Computed values

At the BLYP level, Ge<sub>2</sub>SrZn<sub>2</sub> [I4/mmm] (at 1 GPa) shows a calculated bandgap of 0.00 eV. Experiment gives Ge2SrZn2 (I4/mmm) at ambient pressure a band gap of 0 eV (metallic, no gap).
At the DFT-r2SCAN level, WC-type NbN [P-6m2] (+1% biaxial strain in the (0001) plane) (remark: without LO-TO splitting) shows a top zone-centre optical mode of 523 cm⁻¹.
According to rVV10, Ga<sub>2</sub>NP [P-3m1] (at 3 GPa) has a relative volume variation of -7.029 %.
According to DFT-PBE, ordered W<sub>0.5</sub>Mo<sub>0.5</sub>N [Imm2] (-2% uniaxial strain along [100]) has a volume per atom of 10.2 A^3/atom.
At the PET-OMat-S (machine-learned potential) level, NiPdSi<sub>2</sub> [Pmm2] (remark: doubtful) shows an isotropic shear modulus μ (Hill approximation) of 53.67 GPa, a modulus of elasticity (Hill average) of 144.8 GPa, a polycrystalline Poisson's ratio ν (Hill average) of 0.349, a speed of sound (longitudinal, polycrystalline) of 5.731 km s⁻¹, an aggregate shear-wave velocity V<sub>S</sub> of 2.758 km s⁻¹ and a Debye temperature from elastic constants of 392.4 K.
According to DFT-HSE06, LaScBi2O6 [R3] has a calculated bandgap of 4.11 eV.
At the DFT-PBE level, Mg<sub>2</sub>O<sub>2</sub>PSc [I4/mmm] (at 16 GPa) shows a D(E) averaged from about 0.2 eV below to about 0.2 eV above E<sub>F</sub> of 0.018 states/eV per atom.
At the PET-OMat-S (machine-learned potential) level, a 2D sheet of lead selenide (PbSe) (-0.5% uniaxial strain in its plane, at right angles to a shortest lattice vector) shows an E<sub>strained</sub> − E<sub>unstrained</sub> of 0.119 meV atom⁻¹ and a uniaxial stress as force per unit width (positive for tension) of -0.153 N/m.